Compound  Space group  Method  Remark  Calculated band gap [eV]  experimental value
BaMgPt2O6  C2/m  DFT-r2SCAN  -  2.57  -
LiTbMgWN₄  Pc  DFT-HSE06  4f levels left out  4.13  -
beryllium telluride  P6₃mc  G0W0 with spin-orbit coupling  -  3.07  BeTe (F-43m): band gap 2.8 eV
LiAlGe₇  P4̄3m  DFT-r2SCAN  -  0.00  -
Ca₂MgS₃  P3̄m1  DFT-HSE06  -  3.56  -
Li₃AgIn₄Se₄S₄  R3m  DFT-HSE06  -  0.49  -
CsRbCdSnTe₄  P4̄2c  DFT-HSE06  -  1.56  -
HP-bismuth trioxide  P31c  DD-RSH-CAM with spin-orbit coupling  -  2.97  Bi2O3 (α): band gap 2.85 eV (indirect)
BaMgSn₂O₆  C2/m  DFT-HSE06  -  4.58  -
CsCu₂VTe₄  Ama2  r2SCANh  -  1.31  -
Ni3GaTe2  R3m  r2SCAN+rVV10  -  0.00  -
Mg₆NbO₈  Cmme  DFT-HSE06  -  1.47  -
lanthanum fluoride sulfide  P4/nmm  DFT-HSE06  -  2.41  optical gap 2.8 eV (at an unstated temperature)
RaCr₂VO₆  Cmc2₁  r2SCAN+U  -  1.41  -
WMoTe2Se2  P-6m2  DFT-HSE06  -  1.11  -
barium thorate  R3c  DFT-HSE06  -  5.30  -
KNaRuOsO₆  R3̄  r2SCAN+rVV10  -  0.28  -
Na2SnGeI3Br3  R3  DD-r2SCANH with spin-orbit coupling  -  3.00  -
Lu₂IrB₂  P4/mbm  DFT-r2SCAN  -  0.00  -
CrVO4-type titanium orthosilicate  -  DFT-HSE06  -  3.44  -
Rb₂TlGaTe₄  I4̄2m  DFT-r2SCAN  -  0.76  -
spinel magnesium indium oxide  -  DFT-r2SCAN  -  2.60  -
V5Mn7Fe4  P-43m  DFT-r2SCAN  -  0.00  -
MgHgZnP₂  I4₁/acd  DFT-r2SCAN  -  0.83  -